Calculated properties

DFT-PBEsol predicts that NiPtAl (I4mm) has a density of 12.14 g/cm^3, an avg. NN distance r_NN of 2.474 Å, a unit-cell edge length a of 2.865 Å, a unit-cell edge length c of 9.355 Å and a ⟨d⟩ from the Pt site to its 14 NNs of 2.750 Å. DFT-r2SCAN predicts that Na3 Se4 V1 (I4̄3m, no. 217) has a density of 3.666 g/cm^3, an avg. NN distance r_NN of 2.557 Å, a unit-cell edge length a of 7.336 Å and a ⟨d⟩ from the Na site to its 4 NNs of 3.000 Å. DFT-PBEsol gives Ge1 Ta1 W1 (I4mm, no. 107) a density of 15.21 g/cm^3, an avg. NN distance r_NN of 2.742 Å, a unit-cell edge length a of 3.334 Å, a unit-cell edge length c of 8.594 Å and a ⟨d⟩ from the Ta site to its 10 NNs of 2.786 Å. Experiment gives YAgSb2 (P4/nmm) a = 4.276, c = 10.48 Å (polycrystal, quoted from Sologub et al.). DFT-PBEsol gives YAgSb2 (P4/nmm) a density of 7.785 g/cm^3, an avg. NN distance r_NN of 2.963 Å, a unit-cell edge length a of 4.272 Å, a unit-cell edge length c of 10.29 Å and a ⟨d⟩ from the Y site to its 12 NNs of 3.273 Å. As measured, LaPt2 (Fd-3m) has a = 7.774 Å (diffraction). DFT-PBEsol gives C15 LaPt2 (Fd-3m) a density of 15.13 g/cm^3, an avg. NN distance r_NN of 2.895 Å, a unit-cell edge length a of 7.744 Å and a ⟨d⟩ from the La site to its 16 NNs of 3.246 Å. DFT-PBEsol predicts that Ag1 Al2 Ti1 (P4/mmm, no. 123) has a density of 5.495 g/cm^3, an avg. NN distance r_NN of 2.792 Å, a unit-cell edge length a of 2.870 Å, a unit-cell edge length c of 7.692 Å and a ⟨d⟩ from the Ag site to its 12 NNs of 2.825 Å. DFT-PBEsol predicts that C1 Nb2 Ru1 (P6₃/mmc, no. 194) has a density of 9.164 g/cm^3, an avg. NN distance r_NN of 2.310 Å, a unit-cell edge length a of 3.045 Å, a unit-cell edge length c of 13.49 Å and a ⟨d⟩ from the Nb site to its 3 NNs of 2.164 Å. Experimentally, Zr (P63/mmc) has a density of 6.52 g/cm³ (hexagonal, single crystal, 298 K) and a = 3.23 Å (hexagonal). DFT-PBEsol gives hexagonal close-packed zirconium a density of 6.736 g/cm^3, an avg. NN distance r_NN of 3.152 Å, a unit-cell edge length a of 3.185 Å, a unit-cell edge length c of 5.119 Å and a ⟨d⟩ from the Zr site to its 12 NNs of 3.168 Å. DFT-PBEsol gives ordered GaSb₀.₇₅P₀.₂₅ (P4̄3m, no. 215) a density of 5.343 g/cm^3, an avg. NN distance r_NN of 2.502 Å, a unit-cell edge length a of 5.942 Å, a mean Sb–neighbor distance (4 nearest neighbors) of 2.625 Å and a mean P–neighbor distance (4 nearest neighbors) of 2.427 Å. DFT-PBEsol predicts that Al2 Ir1 Rh1 (P4/mmm, no. 123) (SL with (m, n) = (2, 2)) has a density of 10.95 g/cm^3, an avg. NN distance r_NN of 2.576 Å, a unit-cell edge length a of 2.979 Å, a unit-cell edge length c of 11.93 Å, a mean Ir–neighbor distance (8 nearest neighbors) of 2.591 Å and a mean Rh–neighbor distance (8 nearest neighbors) of 2.571 Å. DFT-PBEsol gives C1 Nb1 W1 (R3m, no. 160) a density of 12.29 g/cm^3, an avg. NN distance r_NN of 2.128 Å, a unit-cell edge length a of 3.031 Å, a unit-cell edge length c of 14.71 Å and a ⟨d⟩ from the Nb site to its 3 NNs of 2.168 Å. DFT-PBEsol gives HfMoCP (P3m1) a density of 9.818 g/cm^3, an avg. NN distance r_NN of 2.303 Å, a unit-cell edge length a of 3.119 Å, a unit-cell edge length c of 6.373 Å and a ⟨d⟩ from the P site to its 6 NNs of 2.539 Å. DFT-PBEsol gives MoPd3 (I4/mmm) a density of 11.88 g/cm^3, an avg. NN distance r_NN of 2.706 Å, a unit-cell edge length a of 3.827 Å, a unit-cell edge length c of 7.926 Å and a ⟨d⟩ from the Mo site to its 12 NNs of 2.738 Å. DFT-PBEsol gives ZrTi3N4 (Pm-3m) a density of 6.007 g/cm^3, an avg. NN distance r_NN of 2.158 Å, a unit-cell edge length a of 4.316 Å, a mean Ti–neighbor distance (6 nearest neighbors) of 2.158 Å and a mean Zr–neighbor distance (6 nearest neighbors) of 2.158 Å. DFT-PBEsol predicts that InPd (P-6m2) has a density of 10.29 g/cm^3, an avg. NN distance r_NN of 2.757 Å, a unit-cell edge length a of 3.156 Å, a unit-cell edge length c of 4.139 Å and a ⟨d⟩ from the In site to its 12 NNs of 2.957 Å. Experiment gives Pt1 Si1 Ti1 (Pnma) a = 6.335, b = 3.801, c = 7.336 Å (powder XRD, on the paper's own axes). DFT-PBEsol predicts that Pt1 Si1 Ti1 (Pnma, no. 62) has a density of 10.32 g/cm^3, an avg. NN distance r_NN of 2.463 Å, a unit-cell edge length a of 6.302 Å, a b of 3.779 Å, a unit-cell edge length c of 7.327 Å and a ⟨d⟩ from the Ti site to its 15 NNs of 2.934 Å. In the lab, Au (Fm-3m) shows a density of 19.3 g/cm³ (fc cubic, 293 K) and a = 4.079 Å (fcc, 298 K, X-ray diffraction). DFT-PBEsol gives Au (Fm-3m) a density of 19.25 g/cm^3, an avg. NN distance r_NN of 2.886 Å, a unit-cell edge length a of 4.081 Å and a ⟨d⟩ from the Au site to its 12 NNs of 2.886 Å. DFT-r2SCAN predicts that WTiCSi (Pmm2) has a density of 8.530 g/cm^3, an avg. NN distance r_NN of 2.288 Å, a unit-cell edge length a of 2.840 Å, a b of 2.946 Å, a unit-cell edge length c of 6.324 Å and a ⟨d⟩ from the Ti site to its 2 NNs of 2.184 Å. In the lab, unstrained K (bcc, Im-3m) shows a density of 0.86 g/cm³. DFT-PBEsol predicts that bcc potassium (+2% [110] uniaxial strain) has a density of 0.915 g/cm^3, an avg. NN distance r_NN of 4.520 Å, a shortest K–neighbor distance in the first coordination shell of 4.520 Å, a first-shell K bond distance (max.) of 4.521 Å and an average transverse strain of -0.988 %. DFT-PBEsol gives Co6 Ta1 Ti1 (P6̄m2, no. 187) a density of 10.69 g/cm^3, an avg. NN distance r_NN of 2.442 Å, a unit-cell edge length a of 5.065 Å, a unit-cell edge length c of 4.071 Å and a ⟨d⟩ from the Ti site to its 12 NNs of 2.537 Å. Experiment gives LaHg (Pm-3m) a = 3.84 Å (A2, possibly ordered as B2). DFT-PBEsol predicts that CsCl-type LaHg has a density of 9.971 g/cm^3, an avg. NN distance r_NN of 3.324 Å, a unit-cell edge length a of 3.838 Å and a ⟨d⟩ from the Hg site to its 8 NNs of 3.324 Å. When unstrained ScRu (B2, Pm-3m) is measured, the density is 7.4 g/cm³. DFT-PBEsol gives CsCl-type ScRu (biaxially strained by -0.5% in the (001) plane) a density of 7.680 g/cm^3, an avg. NN distance r_NN of 2.737 Å, a shortest Sc–neighbor distance in the first coordination shell of 2.737 Å, a first-shell Sc bond distance (max.) of 2.737 Å and an out-of-plane strain normal to (001) of 0.423 %. DFT-PBEsol gives C2 Ta1 Ti1 (P4/mmm, no. 123) a density of 10.01 g/cm^3, an avg. NN distance r_NN of 2.184 Å, a mean Ta–neighbor distance (6 nearest neighbors) of 2.189 Å and a mean Ti–neighbor distance (6 nearest neighbors) of 2.189 Å. In experiments on unstrained GaP (cubic -43m, F-43m), the density is 4130 kg/m³. DFT-PBEsol gives zinc-blende GaP (F-43m) (+0.8% biaxial strain in the (001) plane) a density of 4.129 g/cm^3, an avg. NN distance r_NN of 2.361 Å, a shortest Ga–neighbor distance in the first coordination shell of 2.361 Å, a first-shell Ga bond distance (max.) of 2.361 Å and an out-of-plane strain normal to (001) of -0.721 %.